half-Heusler TiNiSn (F-43m) | optB86b-vdW | compression modulus: 132 GPa [experiment: bulk modulus 124.9 GPa]
cubic InAs (F-43m, no. 216) | RPBE | compression modulus: 44 GPa [experiment: bulk modulus 58 GPa (cubic)]
B20 CoSi (P213) | LDA | compression modulus: 256 GPa [experiment: bulk modulus 207 GPa]
body-centered cubic K | PBE | compression modulus: 4 GPa [experiment: bulk modulus 3.4 GPa (from measured elastic constants)]
monoclinic B3 Ca4 La1 O10 (Cm, no. 8) | r2SCAN+D4 | compression modulus: 104 GPa
wolframite-type MgWO4 | rev-vdW-DF2 | compression modulus: 141 GPa [experiment: bulk modulus 160 GPa (wolframite, powder, high-pressure x-ray diffraction)]
NaCl-type SrO | r2SCAN+D4 | compression modulus: 95 GPa [experiment: bulk modulus 84.4 GPa (240 K, from single-crystal elastic constants)]
cubic intermetallic CoPt3 (Pm-3m, no. 221) | revPBE | compression modulus: 218 GPa